DFT results

r²SCAN run on ordered Ge0.3Si0.7 (Imm2, no. 44) finished: unit cell dimension a = 3.896 Å, unit-cell parameter b = 19.45 Å, unit-cell parameter c = 5.500 Å, ρ_calc = 3.303 g/cm3, average distance from each atom to its closest neighbor = 2.365 Å, shortest Ge–neighbor distance in the first coordination shell = 2.394 Å
MACE-MPA-0 (machine-learned potential) run on ordered Hg0.25Zn0.75S0.5Se0.5 (P3m1, no. 156) finished: bulk modulus = 57 GPa
MACE-MPA-0 (machine-learned potential) run on Fe2CoNi2 (I4mm, no. 107) finished: bulk modulus = 167 GPa
PBEsol run on In5N2P2As (I-4m2), -2% biaxial strain in the (001) plane finished: V/N = 21.1 Å³/atom
MS2 run on Cd3PAs (Cmme, no. 67) finished: electronic density of states near the Fermi level (within about 0.2 eV) = 0.133 states/eV per atom
PBE run on langasite-type Ba3Ga3Si2NbO14 finished: electron effective mass = 0.91 mₑ
PBE+U run on Ba3TiV2O9 (P-3m1, no. 164) finished: ΔH_f = -3.09 eV atom⁻¹
PET-OMat-S (machine-learned potential) run on Pt5Se4 (P2_1/c, no. 14), -4.5% biaxial strain in (001), no Poisson relaxation finished: strain energy = 83.51 meV atom⁻¹, average in-plane stress (σ_xx + σ_yy)/2 (tensile > 0) = -17.37 GPa
MACE-MPA-0 (machine-learned potential) run on CoNiSn8 (C222, no. 21) finished: isotropic shear modulus μ (Hill approximation) = 23.10 GPa, Hill Young's modulus E_H = 61.63 GPa, Voigt-Reuss-Hill Poisson ratio ν_VRH = 0.334, isotropic aggregate V_P = 3.464 km/s, transverse acoustic velocity v_T in polycrystalline form = 1.730 km/s, Debye temperature Θ_D from the average sound velocity = 203.3 K
r²SCAN run on HfSn3Se6S2, sheet, +1.5% biaxial strain in its plane finished: strain energy = 4.626 meV atom⁻¹, avg. in-plane σ_2D (tension > 0) = 1.198 N/m
PBE0@PBE run on ordered Zn0.5Mg0.5Se0.5Te0.5 (P3m1, no. 156) finished: calculated smallest direct gap = 2.012 eV
PBE run on CsCl-type RuAl, +2.4% strain applied along the [110] axis finished: wavenumber of the lowest-lying optical phonon at the Brillouin zone centre (negative if imaginary) = 283.0 cm⁻¹
HSE06+D3(BJ)-ATM run on Bi4AsO4I (C2/m, no. 12) finished: calculated band gap = 0.72 eV
PBE+U run on RbMn7O12 (Im-3, no. 204) finished: unit cell dimension a = 7.522 Å
r²SCAN run on marcasite-type RuSb2 finished: isotropic shear modulus μ (Hill approximation) = 88.45 GPa, Hill Young's modulus E_H = 215.3 GPa, Voigt-Reuss-Hill Poisson ratio ν_VRH = 0.217, isotropic aggregate V_P = 5.251 km/s, transverse acoustic velocity v_T in polycrystalline form = 3.157 km/s
SevenNet-0 (machine-learned potential) run on NbCo2 (Fd-3m, no. 227) finished: ΔH_f = -0.18 eV atom⁻¹; vs observed: formation enthalpy = -13.7 kcal/mol, or -0.198 eV/atom (298 K)
SevenNet-0 (machine-learned potential) run on Mo3Sn (P6_3/mmc, no. 194) finished: elastic stiffness constant C11 = 222.3 GPa, elastic stiffness constant C12 = 194.9 GPa, elastic stiffness constant C13 = 136.7 GPa, elastic stiffness constant C33 = 226.6 GPa, elastic stiffness constant C44 = -4.28 GPa
PET-OMAD-S (machine-learned potential) run on η-MgZn2 finished: V/N = 15.9 Å³/atom; vs observed: volume = 16.23 Å³/atom (diffraction)
PBE run on ScYAlN3 (I4mm, no. 107) finished: electron effective mass = 0.22 mₑ
HSE06@PBE run on AlPS4 (P-42c, no. 112), +3% biaxial strain in (001), no Poisson relaxation finished: calculated smallest direct gap = 3.976 eV
r²SCAN run on GeS (Fm-3m, no. 225) (remark: doubtful: it includes the strain energy of another functional's geometry) finished: ΔH_f = -0.14 eV atom⁻¹; vs observed: GeS (Pnma): formation enthalpy = -17 kcal/mol, or -0.369 eV/atom (298 K)
r²SCAN run on ordered Ba0.5Sr0.5ZrO3 (Pmm2, no. 25) (remark: doubtful: it includes the strain energy of another functional's geometry) finished: ΔH_f = -3.61 eV atom⁻¹
PBEsol run on GeSi5C6 (P3m1, no. 156) finished: electron effective mass = 0.43 mₑ
WC run on Pb2BiNbO6 (P4/mmm) finished: calculated band gap = 0.00 eV
GW (G0W0 from PBE) run on GaY3N4 (P3m1, no. 156) finished: calculated smallest direct gap = 1.857 eV
MACE-MPA-0 (machine-learned potential) run on InAlO3 (Pm-3m, no. 221) (remark: without LO-TO splitting) finished: maximum zone-center phonon frequency (no LO-TO splitting) = 682 cm⁻¹
SevenNet-l3i5+D3(BJ) (machine-learned potential) run on ordered Ga0.5Al0.5As0.5Sb0.5 (R3m, no. 160) finished: V/N = 25.4 Å³/atom
PBE+D3(BJ) run on HfSSe (P3m1), +2.25% shear strain between [1-100] and [0001] (remark: without LO-TO splitting) finished: maximum zone-center phonon frequency (no LO-TO splitting) = 305 cm⁻¹
LDA run on AgMgSb (P4/nmm, no. 129), in the unit cell of KMgSb (remark: doubtful) finished: electronic density of states near the Fermi level (within about 0.2 eV) = 0.330 states/eV per atom
PBEsol run on GeTi3O8 (R3m, no. 160) (remark: doubtful) finished: m_h* (harmonic average over directions) = 1.293 mₑ
PBEsol run on Si3C (P3m1), at 3 GPa finished: unit cell dimension a = 3.315 Å, unit-cell parameter c = 17.74 Å, ρ_calc = 2.841 g/cm3, average distance from each atom to its closest neighbor = 2.003 Å, shortest Si–neighbor distance in the first coordination shell = 1.891 Å, d_max from Si to its first coordination shell = 2.326 Å
PBEsol run on Fe4Pt5Ni7 (P-4m2, no. 115), +1.5% [100]/[001] shear strain finished: average distance from each atom to its closest neighbor = 2.547 Å, shortest Ni–neighbor distance in the first coordination shell = 2.538 Å, d_max from Ni to its first coordination shell = 2.696 Å